HSE06 run on rhombohedral Mg2Zn5S4Se3 (space group R3m, #160) finished: density = 3.976 g/cm³, mean distance to the nearest neighbour = 2.392 Å, lattice constant a = 3.961 Å, lattice constant c = 68.30 Å, mean distance from the Mg site to its 4 nearest neighbours = 2.492 Å
r2SCAN+rVV10 run on Mo3VS8 (space group Cmcm) finished: density = 4.644 g/cm³, mean distance to the nearest neighbour = 2.370 Å, lattice constant a = 6.365 Å, lattice constant b = 11.03 Å, lattice constant c = 12.13 Å
r2SCAN run on monoclinic B5N3As2 (space group Cm, #8) finished: volume = 8.7 Å³/atom
PET-OMat-S (machine-learned potential) run on ZrTiMoO6 (space group Cm) finished: lowest optical phonon at the zone centre (negative if imaginary) = 77.46 cm⁻¹
HSE06 run on α-Ti (space group P63/mmc), +2.25% shear strain between [0001] and [11-20] (remark: doubtful: the average over energy may be far from the value at the Fermi level itself, and can even change the other way) finished: density of states within about 0.2 eV of the Fermi level = 0.527 states/eV per atom
r2SCAN+D4 run on SbOCl (space group P4/nmm) finished: median energy of the optical transitions = 6.011 eV
LDA run on tin selenide (SnSe), sheet finished: electron affinity = 3.78 eV
PBEsol run on cubic MnCo2Al (space group Fm-3m, #225), ε_biax = -1.6% in the (110) plane finished: density of states within about 0.2 eV of the Fermi level = 0.497 states/eV per atom, mean Fermi velocity = 1.534 10⁵ m/s, spin polarisation near the Fermi level = 88.44 %, largest spin moment on one atom = 2.568 μB, energy relative to the unstrained cell = 8.489 meV/atom, mean in-plane stress, positive in tension = -7.871 GPa
PBEsol run on triclinic MnNi4Au (space group P-1, #2), at the lattice parameters of MnPd4Au finished: mean distance to the nearest neighbour = 2.641 Å, mean distance from the Ni site to its 12 nearest neighbours = 2.753 Å
r2SCAN run on Nb3VCo2Si4 (space group C2) finished: energy of formation = -0.62 eV/atom
PET-OMAD-S (machine-learned potential) run on NaCuI6 (space group P-1), on the lattice of NaAuI6 finished: bulk modulus = 7 GPa
PBEsol run on orthorhombic Al4NP2As (space group Pmm2, #25) finished: lowest optical phonon at the zone centre (negative if imaginary) = 88.19 cm⁻¹
HSE06+D3(BJ) run on tetragonal Zr3Se2 (space group I4/mmm, #139), pressurized to 3 GPa finished: density of states within about 0.2 eV of the Fermi level = 0.300 states/eV per atom
HSE06 run on B2 TiPt finished: density of states within about 0.2 eV of the Fermi level = 0.884 states/eV per atom, mean Fermi velocity = 5.425 10⁵ m/s
HSE06 run on NaCl-type neptunium monoselenide finished: volume = 24.6 Å³/atom
PBEsol run on tetragonal La2Ru3CoZn4 (space group P-4m2, #115) finished: volume = 17.7 Å³/atom
r2SCAN run on rhombohedral PtP (space group R-3m, #166) finished: density of states within about 0.2 eV of the Fermi level = 0.488 states/eV per atom, mean Fermi velocity = 6.639 10⁵ m/s
RPA@r2SCAN run on rhombohedral TlInF6 (space group R-3, #148) (remark: doubtful: it includes the strain energy of another functional's geometry) finished: energy of formation = -2.26 eV/atom
r2SCAN run on trigonal RaZn2P2 (space group P-3m1, #164) finished: volume = 23.0 Å³/atom
AM05+SOC run on orthorhombic MnCoSi (space group Pnma, #62), ε_biax = +2% in the (001) plane finished: net moment = 1.12 μB/atom
PBEsol run on trigonal Pt2AgCuAl6 (space group P3m1, #156) finished: volume = 16.0 Å³/atom
HSE06+D3 run on monoclinic silver tetrachloroaurate (AgAuCl4) (space group C2/m, #12) finished: volume = 27.9 Å³/atom; vs lab value: AgAuCl4 (C2/c): volume 24.88 Å³/atom (diffraction)
HSE06 run on monoclinic BaPbHgO2I2 (space group Cm, #8) finished: transverse speed of sound in a polycrystal = 1.286 km/s, elastic Debye temperature = 140.3 K
r2SCAN run on triclinic ScInTeS5 (space group P1, #1) finished: hole mass (harmonic mean over directions) = 1.433 m_e